Computed values

* zinc-blende GaP: r2SCAN calculated direct band gap 2.337 eV; vs measured: smallest direct gap = 2.76 eV (300 K)
* IrSbS (space group Pmn2_1): r2SCAN calculated direct band gap 1.199 eV
* CdZn2Te3 (space group P3m1), -2% [1-100] uniaxial strain: PBE calculated direct band gap 0.654 eV
* hexagonal Li3Sb (space group P6_3/mmc): LDA calculated direct band gap 1.823 eV; vs measured: Li3Sb (Fm-3m): smallest direct gap = 3.1 eV (film, optical)
* ordered InGa0.5Al0.5S3 (space group R3), at p = 1 GPa: TASK calculated direct band gap 2.209 eV
* h-BN (space group P6_3/mmc), at p = 1.5 GPa: PBE0 calculated direct band gap 5.399 eV; vs measured: BN (hexagonal (h-BN), P63/mmc): smallest direct gap = 6.45 eV (film, doped, 300 K, photocurrent excitation spectroscopy)
* MgTe (space group F-43m): GW (G0W0@LDA) calculated direct band gap 3.604 eV; vs measured: band gap = 3.6 eV
* ordered HfS1.5Se0.5 (space group P3m1), applied [0001]–[11-20] shear of +2.25%: PBE+D3(BJ) calculated direct band gap 1.349 eV
* MgSnO2 (space group Pm), at p = 7.5 GPa: PBEsol+D3 calculated direct band gap 1.150 eV
* NaBiS2 (space group R-3m), (0001) plane strained biaxially by +1.6%, remaining dimensions unchanged: HSE06@PBE calculated direct band gap 2.220 eV; vs measured: NaBiS2 (alloy, Fm-3m): band gap = 1.4 eV (nanostructure, optical absorption)
* t-ZrO2: mBJ calculated direct band gap 5.100 eV; vs measured: ZrO2 (tetragonal, P42/nmc): smallest direct gap = 5.87 eV (film, nanostructure, 5 nm layers in Al2O3 nanolaminate, Al2O3 absorption subtracted, optical transmission and reflection)
* alpha-cristobalite SiO2: PBE+D3(BJ)-ATM calculated direct band gap 5.640 eV; vs measured: SiO2 (P42/mnm): optical gap = 8.75 eV (single crystal, 290 K, optical absorption threshold)
* Ba2Zr2Ti3O12 (space group R-3): PBEsol calculated direct band gap 2.976 eV
* GeSi2N4 (space group Pm), at p = 20 GPa: GFN1-xTB (tight binding) calculated direct band gap 3.406 eV
* wurtzite BAs (space group P6_3mc), biaxially strained by +2% in the (0001) plane: GW (G0W0@PBE) calculated direct band gap 2.350 eV; vs measured: unstrained BAs (F-43m): smallest direct gap = 4.12 eV (298 K, ellipsometry)
* wurtzite GaAs, at p = 2 GPa: GW (G0W0@PBEsol) calculated direct band gap 1.337 eV; vs measured: GaAs (F-43m) at ambient pressure: band gap = 1.42 eV (296 K, photoluminescence peak)
* β-Si3N4 (space group P6_3/m), applied [0001]–[11-20] shear of +6.75%: PBEsol+D3 calculated direct band gap 4.347 eV; vs measured: unstrained Si3N4 (c (cubic), Fd-3m): band gap = 4.8 eV
* GeSb2SeTe3, two-dimensional (2D) nanosheet: HSE06@PBE calculated direct band gap 0.797 eV
* LiO (space group P-62m): r2SCAN calculated direct band gap 3.443 eV; vs measured: LiO (P63/mmc): optical gap = 3.0 eV (powder, 295 K, UV/Vis diffuse reflectance)
* ordered Cd0.25Hg0.25Zn0.5S (space group Cm), at p = 6 GPa: PBE0@PBE calculated direct band gap 2.718 eV
* α-PbO2-type TiO2, -0.5% [001] uniaxial strain: r²SCAN0 calculated direct band gap 5.349 eV; vs measured: unstrained TiO2 (anatase, I41/amd): smallest direct gap = 3.98 eV (experiment quoted from earlier work)
* ordered Ge0.25Si0.75O2 (space group P2/m), (001) plane strained biaxially by +2%, remaining dimensions unchanged: HSE06@PBE calculated direct band gap 4.884 eV
* InBN2 (space group R3m): HSE03 calculated direct band gap 1.689 eV
* HfGeSi2O8 (space group Pm), +1.5% biaxial strain in the (010) plane: PBE calculated direct band gap 1.743 eV
* Pb2SnTiO6 (space group P4mm): HSE06 calculated direct band gap 3.234 eV
* SrZrO2Se (space group P4/mmm), on the lattice of SrZrO2S: GW (G0W0@PBEsol) calculated direct band gap 3.119 eV
* Ga2Al2PAs3 (space group P-4m2), -0.5% biaxial strain in the (001) plane: HSE06@PBE calculated direct band gap 1.949 eV
* ordered Sn0.5Ge0.5S0.25Se0.5Te0.25 (space group Pm), at p = 4.5 GPa: LDA (remark: doubtful: the gap is so narrow that the bands may be crossed or inverted) calculated direct band gap 0.193 eV
* orthorhombic BaTiO3, (100) plane strained biaxially by +2.4%, remaining dimensions unchanged: r2SCAN calculated direct band gap 3.353 eV; vs measured: unstrained BaTiO3 (P4mm): smallest direct gap = 3.05 eV (298 K, optical absorption)
* LaNbO4 (space group P-4m2), at the lattice parameters of LuNbO4: B3LYP calculated direct band gap 3.120 eV; vs measured: LaNbO4 (C2/c): optical gap = 4.35 eV (from a fit that allows for excitons, at an unstated temperature, by diffuse reflectance, on a powder)
* BaCu2O2 (space group I4_1/amd), biaxially strained by -1.5% in the (100) plane: r2SCAN calculated direct band gap 1.534 eV
* HfSSe, sheet: HSE06@PBE calculated direct band gap 1.687 eV